Mg4Au3Pb in R-3m, #166; DFT (r2SCAN); atomic volume 19.2 Å³ per atom
ferruccite (sodium tetrafluoroborate); DFT (LDA); atomic volume 11.0 Å³ per atom; vs experiment: volume 12.11 Å³/atom (diffraction)